Calculated properties

Crystal	Symmetry	System	Functional	Remark	net magnetization [μB/atom]	measured
MnTiO2Br2	Pmm2	-	LDA	-	0.8	-
Heusler Co2MnSi	-	P = 5 GPa	WC	-	1.2	Co2MnSi (L2_1, Fm-3m) at ambient pressure: saturation moment per atom = 1.24 μB
CoFeNiPd	Pmmm	-	PBE	-	1.4	Fe0.25Co0.25Ni0.25Pd0.25 (alloy, Fm-3m): saturation moment per atom = 1.458 μB (50 K, isothermal magnetization curve)
HfVSe4	Cmmm	+3% uniaxial strain along [100]	LDA	-	0.1	-
L12 triiron aluminide	-	(111)-layered antiferromagnetic order	LDA	-	0.0	Fe3Al (Fm-3m): saturation moment per atom = 1.3 μB
Fe4PtNi3	C2/m	-	vdW-DF-C09	-	1.6	-
Co5Fe5V2Y	Imm2	-	PBE	-	1.0	-
MoReSe4	P-6m2	-	rev-vdW-DF2	-	0.1	-
CoNi5O6	P-3m1	+2.4% equibiaxial strain in (0001)	SCAN	-	0.1	-
Cu3Au-type MnNi3	-	+2% axial strain in the [111] direction	LDA (VWN)	-	1.1	unstrained MnNi3 (Cu3Au type (L1_2), Pm-3m): saturation moment per atom = 1.02 μB
CSiSnTi	Pmm2	-	rev-vdW-DF2	-	0.3	-
Co2Fe3MnNi2	Fmmm	-	r2SCAN	-	2.2	-
Co6NiRu	Pm	-	PBEsol	-	1.3	-
NiPtRh6	P-6m2	-	BLYP	-	0.3	-
AuCoCuFe	Pmm2	+0.8% equibiaxial strain in (001)	PBE	-	1.2	-
2H-barium manganite	P63/mmc	-	rev-vdW-DF2	not the ground state	0.6	-
Co4FePt3	I4/mmm	-	PW91	-	1.4	-
O6RbRe2	Fd-3m	-	HSE06	-	0.3	-
Co5GeLa3O14	P1	-	PBE+U	-	0.2	-
BCFeV	Pnma	-	PBE	-	0.0	-
CoPd	Pm-3m	-	PW91	-	1.1	CoPd (phase not stated): saturation moment per atom = 1.16 μB
Fe4LuO7Sr	Cc	-	PBE+U	-	0.1	-
lithium iron arsenate (LiFeAsO4)	Pnma	cell parameters taken from LiFePO4	PBEsol	-	0.6	-
CoAl	R-3m	R-3m order	LDA	-	0.4	-
AgCoCu3	I4mm	-0.8% equibiaxial strain in (001)	PBEsol	-	0.3	-
Ge2VSbTe5	P3m1	-	revPBE	-	0.2	-
MgMnSe2	P-4m2	P = 1.5 GPa	PBE+U	-	0.0	-
ZrCuSiAs-type AsLaMnO	P4/nmm	P = 4 GPa	r2SCAN	-	0.0	-
B2 MnPd	Pm-3m	+1% biaxial strain in the (001) plane	SCAN	-	0.0	-
ordered FeGe0.5Si0.5	P-6m2	-	r2SCAN	-	0.9	FeGe0.5Si0.5 (alloy, cubic FeSi type, P213): saturation moment per atom = 0.1 μB (polycrystal, 5 K, spontaneous moment, SQUID magnetometry)
Eu3Ni3Sb4	I-43d	-	PBE+U	-	0.0	-
AuMn	C2/m	-1.5% equibiaxial strain in (100)	PBEsol	-	0.0	-